Calculated properties

At the PBE level, anatase O₂Ti (remark: without LO-TO splitting) shows a highest phonon wavenumber at q = 0 (without LO–TO splitting) of 601 cm⁻¹. When it is measured, the highest zone-centre phonon is 639 cm⁻¹ (anatase, powder, Raman).
At the PBE+D3(BJ) level, hexagonal S₂W (P6₃/mmc, no. 194) (under biaxial strain of +3.6% in the (0001) plane) (remark: without LO-TO splitting) shows a highest phonon wavenumber at q = 0 (without LO–TO splitting) of 420 cm⁻¹. When S2W (P63/mmc) is measured, the highest zone-centre phonon is 438 cm⁻¹ (at 300 K, by infrared reflectance, on a pressed pellet).
According to PBE, a two-dimensional crystal of Se₂V (both in-plane lattice constants changed by +2%) (remark: without LO-TO splitting) has a highest phonon wavenumber at q = 0 (without LO–TO splitting) of 327 cm⁻¹.
According to PBE, a sheet of Sb2Te3 (-3% biaxial strain in its plane) (remark: without LO-TO splitting) has a highest phonon wavenumber at q = 0 (without LO–TO splitting) of 181 cm⁻¹.
At the PET-MAD-S 1.6 (machine-learned potential) level, TiGeO4 (Cmmm) (on the lattice of ZrGeO4) (remark: without LO-TO splitting) shows a highest phonon wavenumber at q = 0 (without LO–TO splitting) of 703 cm⁻¹.
According to PET-OMat-S (machine-learned potential), rhombohedral AlAsPTl (R3m, no. 160) (remark: without LO-TO splitting) has a highest phonon wavenumber at q = 0 (without LO–TO splitting) of 356 cm⁻¹.
According to PBE+D3(BJ), hexagonal NbS₄Ti (P-6m2, no. 187) (remark: without LO-TO splitting) has a highest phonon wavenumber at q = 0 (without LO–TO splitting) of 397 cm⁻¹.
At the r2SCAN level, tetragonal ordered K₀.₄Na₀.₆Cl (I4/mmm, no. 139) (remark: without LO-TO splitting) shows a highest phonon wavenumber at q = 0 (without LO–TO splitting) of 239 cm⁻¹.
At the PBE+D3 level, NaI (Fm-3m) (remark: without LO-TO splitting) shows a highest phonon wavenumber at q = 0 (without LO–TO splitting) of 125 cm⁻¹. In experiments on NaI (Fm-3m), the highest zone-centre phonon is 115 cm⁻¹ (film, far-infrared transmission).
At the WC level, wurtzite CdS (remark: without LO-TO splitting) shows a highest phonon wavenumber at q = 0 (without LO–TO splitting) of 310 cm⁻¹. Measurements on CdS (F-43m) find a highest zone-centre phonon of 246 cm⁻¹ (film, 4.1 nm, 100 K, in situ resonant Raman).
According to MACE-MPA-0 (machine-learned potential), rhombohedral AlNb₃ (R-3m, no. 166) (remark: without LO-TO splitting) has a highest phonon wavenumber at q = 0 (without LO–TO splitting) of 260 cm⁻¹.
At the Stillinger-Weber (force field) level, tiemannite (HgSe) (under biaxial strain of +0.75% in the (001) plane) (remark: without LO-TO splitting) shows a highest phonon wavenumber at q = 0 (without LO–TO splitting) of 216 cm⁻¹. Experimentally, unstrained HgSe (F-43m) has a highest zone-centre phonon of 132 cm⁻¹ (far-infrared reflectivity).